CsICl2 (R-3m): theory against experiment

Volume. Calculations give 31.22 Å³/atom with DFT (LDA), 34.46 Å³/atom with optB86b-vdW, 34.1 Å³/atom with HSE06+D3, 36.12 Å³/atom with PET-MAD-S 1.6 (machine-learned potential), 34.28 Å³/atom with r2SCAN+rVV10, 34.66 Å³/atom with rev-vdW-DF2, 37.81 Å³/atom with hybrid DFT (HSE06), 39.09 Å³/atom with MACE-MPA-0 (machine-learned potential), 36.26 Å³/atom with DFT (r2SCAN), 35.85 Å³/atom with r2SCAN0, 31.65 Å³/atom with PBEsol+D3(BJ), 39.13 Å³/atom with DFT-PBE, 34.36 Å³/atom with the RPA on the volume (on r2SCAN's orbitals) and 34.34 Å³/atom with DFT-PBEsol. Measurements give 35.27 Å³/atom (diffraction).

Density. Calculations give 4.03 g/cm³ with HSE06+D3, 3.998 g/cm³ with DFT-PBEsol, 4.372 g/cm³ with DFT (LDA), 3.79 g/cm³ with DFT (r2SCAN), 3.96 g/cm³ with rev-vdW-DF2, 3.98 g/cm³ with optB86b-vdW, 4.01 g/cm³ with r2SCAN+rVV10, 3.98 g/cm³ with HSEsol and 3.51 g/cm³ with DFT-PBE. Measurements give 3.86 g/cm³.

Lattice constant a. Calculations give 6.341 Å with DFT (r2SCAN), 6.199 Å with DFT-PBEsol and 6.002 Å with DFT (LDA). In the lab it is 6.326 Å (diffraction), 6.33 Å (F5_1) and 6.328 Å (CsCl2I type, 299 K).

Formation energy. Calculations give -1.323 eV/atom with PET-OMat-S (machine-learned potential), -1.335 eV/atom with HSE06+D3, -1.454 eV/atom with PBEsol+D3(BJ), -1.452 eV/atom with MACE-MPA-0+D3(BJ) (machine-learned potential), -1.283 eV/atom with rev-vdW-DF2, -1.445 eV/atom with DFT (LDA), -1.383 eV/atom with PET-MAD-S 1.6 (machine-learned potential), -1.222 eV/atom with HSEsol, -1.157 eV/atom with DFT-PBE, -1.322 eV/atom with optB86b-vdW, -1.28 eV/atom with MACE-MPA-0 (machine-learned potential), -1.369 eV/atom with DFT (r2SCAN), -1.385 eV/atom with r2SCAN+rVV10 and -1.271 eV/atom with DFT-PBEsol. Experiment gives -511 kJ/mol, or -1.324 eV/atom (formation enthalpy, powder, reaction calorimetry with aqueous silver nitrate).

Lattice constant c. Calculations give 12.44 Å with DFT (r2SCAN), 12.32 Å with DFT-PBEsol and 12.01 Å with DFT (LDA). Measurements give 12.212 Å (diffraction).